Calculated properties

TaSi3C2Ge2 in P3m1 by PET-MAD-S 1.6 (machine-learned potential) → heat of formation 0.30 eV/atom
PrAlSn in I41md by SevenNet-0 (machine-learned potential) → heat of formation -0.55 eV/atom
Sn2SSe3 in #156 by TPSS (remark: doubtful: it includes the strain energy of another functional's geometry) → heat of formation -0.38 eV/atom
MoTiSi2 in R-3m by PBEsol → heat of formation -0.18 eV/atom
TiNbAlC in #187 by LDA → heat of formation -0.70 eV/atom
CuPdOSe in #8 by PBEsol (remark: doubtful: it includes the strain energy of another functional's geometry) → heat of formation -0.12 eV/atom
ZrHfN2 in #187 by revPBE (remark: doubtful: it includes the strain energy of another functional's geometry) → heat of formation -1.75 eV/atom
AlB2-type niobium diboride in #191 by PBE → heat of formation -0.75 eV/atom; vs lab value: formation enthalpy -181 kJ/mol (298 K, direct synthesis calorimetry)
Sc3Fe2Ge3 in Cmcm by PBE → heat of formation -0.63 eV/atom
ScTaS2 in #164 by optB86b-vdW (remark: doubtful: it includes the strain energy of another functional's geometry) → heat of formation -1.44 eV/atom
ZnTiI6 in #148 by PBEsol → heat of formation -0.79 eV/atom
TaSbS8 in #89 by PET-OMat-S (machine-learned potential) → heat of formation -0.23 eV/atom
GeSSe in #11 by PBE+D3(BJ) → heat of formation -0.26 eV/atom
WMoS2Te2 in #187 by r2SCAN (remark: doubtful: it includes the strain energy of another functional's geometry) → heat of formation -0.49 eV/atom
Nd3Fe6Rh3Si5 in #189 by PBE → heat of formation -0.34 eV/atom
CoHf2 in #225 by RPBE → heat of formation -0.03 eV/atom
LiAgF2 in I41/amd by PET-MAD-S 1.6 (machine-learned potential) → heat of formation -2.08 eV/atom
TiPd2NiSi4 in Pm by r2SCAN (remark: doubtful: it includes the strain energy of another functional's geometry) → heat of formation -0.42 eV/atom
H12CuSnN2O6 in P-1 by vdW-DF-C09 (remark: doubtful: it includes the strain energy of another functional's geometry) → heat of formation -0.95 eV/atom
Sr2LaCr3O8 in P4/mmm by PBE+U → heat of formation -2.80 eV/atom
FeGe2Te2Se in #1 by PET-OMat-S (machine-learned potential) (remark: not the ground state) → heat of formation 0.02 eV/atom
Pb4SSe3 in #123 by MS2 (remark: doubtful: it includes the strain energy of another functional's geometry) → heat of formation -0.51 eV/atom
HfSiC2 in P63mc by r2SCAN → heat of formation -0.19 eV/atom
W4N3 in #139 by PET-OMat-S (machine-learned potential) → heat of formation 0.00 eV/atom
MgHg2Zn3Se6 in #157 by PBE (remark: doubtful: it includes the strain energy of another functional's geometry) → heat of formation -0.56 eV/atom
Zn2In3AlO8 in #166 by SevenNet-0 (machine-learned potential) → heat of formation -1.77 eV/atom
Sn4SSe3 in #6 by r2SCAN+rVV10 → heat of formation -0.50 eV/atom
CsLiTaNbO6 in R3m by PBEsol → heat of formation -2.50 eV/atom
Ti4ZnSnC2 in #187 by PBE → heat of formation -0.67 eV/atom
cubic perovskite caesium lead iodide by PBE → heat of formation -1.13 eV/atom; vs lab value: CsPbI3 (Pnma): formation enthalpy -538.9 kJ/mol (solution calorimetry in DMSO)
Ge5C7 in #8 by PET-MAD-S 1.6 (machine-learned potential) → heat of formation 0.90 eV/atom
HfV3N4 in #65 by SevenNet-0 (machine-learned potential) → heat of formation -1.17 eV/atom